Simulation summary

CdMg<sub>2</sub>CuO<sub>4</sub> (#6) by PET-OMat-S (machine-learned potential) => shear modulus (Hill average) 24.21 GPa, Young's modulus (Hill average) 67.42 GPa, Poisson's ratio (Hill average) 0.392, longitudinal speed of sound in a polycrystal 5.492 km/s, transverse speed of sound in a polycrystal 2.313 km/s, elastic Debye temperature 329.2 K
WMo<sub>6</sub> (#69) by PET-OMat-S (machine-learned potential) => shear modulus (Hill average) 115.4 GPa, Young's modulus (Hill average) 300.6 GPa, Poisson's ratio (Hill average) 0.302, longitudinal speed of sound in a polycrystal 5.985 km/s, transverse speed of sound in a polycrystal 3.186 km/s, elastic Debye temperature 421.9 K
AlB4N4P (R3m) by MACE-MPA-0 (machine-learned potential) => shear modulus (Hill average) 126.6 GPa, Young's modulus (Hill average) 323.5 GPa, elastic constant C11 399.2 GPa, elastic constant C12 149.8 GPa, elastic constant C13 135.0 GPa, elastic constant C33 561.9 GPa
InAlPSb (#25), on the lattice of InGaPSb by DFT (PBE) => shear modulus (Hill average) 28.87 GPa, Young's modulus (Hill average) 73.13 GPa, Poisson's ratio (Hill average) 0.267, longitudinal speed of sound in a polycrystal 4.569 km/s, transverse speed of sound in a polycrystal 2.577 km/s
β′-MgAg by SevenNet-0 (machine-learned potential) => shear modulus (Hill average) 11.91 GPa, Young's modulus (Hill average) 33.47 GPa, elastic constant C11 62.84 GPa, elastic constant C12 57.22 GPa, elastic constant C44 27.65 GPa [experimental value: C11 = 84 GPa (B2, single crystal, 298 K), C12 = 56.35 GPa (single crystal, 300 K, ultrasonic pulse-echo), C44 = 47.55 GPa (single crystal, 300 K, ultrasonic pulse-echo)]
Pb<sub>2</sub>CGe (#156) by PET-OMat-S (machine-learned potential) => shear modulus (Hill average) 13.77 GPa, Young's modulus (Hill average) 37.53 GPa, elastic constant C11 58.99 GPa, elastic constant C12 35.83 GPa, elastic constant C13 38.76 GPa, elastic constant C33 67.99 GPa
In<sub>4</sub>PAs<sub>3</sub> (#160) by GFN1-xTB (tight binding) => shear modulus (Hill average) 15.25 GPa, Young's modulus (Hill average) 41.93 GPa, elastic constant C11 79.73 GPa, elastic constant C12 46.79 GPa, elastic constant C13 40.85 GPa, elastic constant C33 87.24 GPa
InB<sub>2</sub>P<sub>2</sub>As (#119) by DFT (PBEsol) => shear modulus (Hill average) 71.91 GPa, Young's modulus (Hill average) 177.9 GPa, elastic constant C11 209.1 GPa, elastic constant C12 47.38 GPa, elastic constant C13 70.05 GPa, elastic constant C33 224.0 GPa
GaAl2N3 (P3m1) by MACE-MPA-0 (machine-learned potential) => shear modulus (Hill average) 108.9 GPa, Young's modulus (Hill average) 272.6 GPa, elastic constant C11 358.7 GPa, elastic constant C12 108.9 GPa, elastic constant C13 77.84 GPa, elastic constant C33 400.4 GPa
Ni<sub>2</sub>Ag<sub>3</sub>Cu<sub>11</sub> (#156) by PET-OMat-S (machine-learned potential) => shear modulus (Hill average) 44.18 GPa, Young's modulus (Hill average) 119.5 GPa, elastic constant C11 201.7 GPa, elastic constant C12 117.4 GPa, elastic constant C13 87.92 GPa, elastic constant C33 220.9 GPa
2H-SiGe by GFN1-xTB (tight binding) => shear modulus (Hill average) 38.04 GPa, Young's modulus (Hill average) 97.74 GPa, energy relative to the P3m1 structure 7.44 meV/atom
gallium(III) arsenide (GaAs) (#194) by CHGNet 0.3.0 (machine-learned potential) => shear modulus (Hill average) 5.85 GPa, Young's modulus (Hill average) 16.74 GPa, energy relative to the zinc blende structure 204.6 meV/atom, Poisson's ratio (Hill average) 0.431, longitudinal speed of sound in a polycrystal 2.862 km/s, transverse speed of sound in a polycrystal 0.995 km/s [experimental value: GaAs (F-43m): Young's modulus = 124 GPa, Poisson's ratio = 0.25, longitudinal speed of sound = 5.15 km/s (acoustic velocity for backward Brillouin scattering), transverse speed of sound = 3.35 km/s (300 K); GaAs (phase not stated): shear modulus = 46.6 GPa (isotropic average)]